Crystal; Symmetry; Theory; Formation energy per atom [eV atom⁻¹]; measured
FeTi₂O₆; P4₂/mnm; r²SCAN+U; -2.6; -
TiNiAs; Pnma; r²SCAN+rVV10; -0.8; -
NaPtCd₂; Fm3̄m; r2SCAN; -0.3; -
KAlSiO4; R-3; r2SCAN; -2.9; KAlSiO4 (kalsilite, P63): formation enthalpy -2114.5 kJ/mol (298 K)
tetragonal potassium niobate; -; r²SCAN+rVV10; -2.8; KNbO3 (orthorhombic perovskite, Amm2): formation enthalpy -1336 kJ/mol (powder, 298 K, oxide melt solution calorimetry with thermochemical cycle)
Ca₂AsBr; R3̄m; PBE; -1.6; -
Co3InC; Pm-3m; r2SCAN; 0.1; -
LiVF₃; R3̄; HSE06; -3.1; -
Fe₈AlGe₃; Pmm2; r2SCAN; 0.0; -
MnCo₃NiGa₃; R3̄m; PBE; -0.2; -
CaZnO2; I41/amd; HSE06; -2.2; -
cubic potassium hexabromorhenate; -; r2SCAN; -1.2; formation enthalpy -1036 kJ/mol (single crystal, 298 K)